crystal  space group  system  functional  remark  result  experiment
NiRu<sub>2</sub>  P-3m1  -  GGA-PBEsol  -  second-order elastic constant C<sub>33</sub> 552.1 GPa; second-order elastic constant C<sub>44</sub> 121.0 GPa; Hill-averaged Poisson ratio 0.287; speed of sound (longitudinal, polycrystalline) 6.487 km/s; polycrystalline transverse sound velocity 3.548 km/s; Debye temperature Θ<sub>D</sub> from the average sound velocity 506.6 K  -
ordered BeZn<sub>0.5</sub>Cd<sub>1.5</sub>S<sub>0.5</sub>Se<sub>2.5</sub>  P3m1  -  RPBE  -  atomic volume 24.8 Å^3/atom  -
WZrSSe<sub>3</sub>  P3m1  -  GFN1-xTB (tight binding)  doubtful: it relaxed to a cell whose proportions differ from the given one's by over 8%  second-order elastic constant C<sub>33</sub> 74.80 GPa; second-order elastic constant C<sub>44</sub> 7.28 GPa  -
RbAg<sub>3</sub>BrICl<sub>2</sub>  P4/mmm  -  GGA-PBEsol  doubtful  hole effective mass (harmonic mean over directions) 0.436 m₀  -
AlAsO4  P3121  on the lattice of AlPO4  GGA-PBEsol  doubtful  hole effective mass (harmonic mean over directions) 4.015 m₀  -
A15 V<sub>3</sub>Ge  Pm-3n  ε_[111] = +1%, uniaxial  GGA-PBEsol  -  atomic volume 13.2 Å^3/atom  unstrained V3Ge (Pm-3n): volume 13.48 Å³/atom (diffraction)
AlBN2  Pmmn  -  rev-vdW-DF2  -  atomic volume 9.5 Å^3/atom  -
ordered Sn<sub>0.75</sub>Ge<sub>0.25</sub>O<sub>2</sub>  I-42m  (001) biaxial strain, ε<sub>∥</sub> = +2.4%, ε<sub>⊥</sub> = 0  GGA-PBEsol  -  mean distance to the closest neighbouring atom 1.968 Å; shortest O–X distance (X in the first shell) 1.812 Å; longest center-to-vertex distance in the O coordination polyhedron 2.236 Å  -
ordered Sc<sub>0.75</sub>Ga<sub>0.25</sub>N  C2/m  -  HSE03  -  theoretical direct band gap 2.191 eV  -
lithium bismuthate (LiBiO<sub>3</sub>)  R-3  at the lattice parameters of LiNbO<sub>3</sub>  r²SCAN  doubtful  hole effective mass (harmonic mean over directions) 2.335 m₀  -
ordered Sn<sub>0.25</sub>Si<sub>1.75</sub>GeC  P3m1  +0.8% (0001) biaxial strain  GFN1-xTB (tight binding)  -  electronic density of states near the Fermi level (within about 0.4 eV) 0.073 states/eV per atom; E<sub>strained</sub> − E<sub>unstrained</sub> 1.331 meV/atom; average in-plane stress (tensile positive) 1.595 GPa  -
HfZrTi2Si4  Pm  -  PET-OMAD-S (machine-learned potential)  -  enthalpy of formation -0.90 eV/atom  -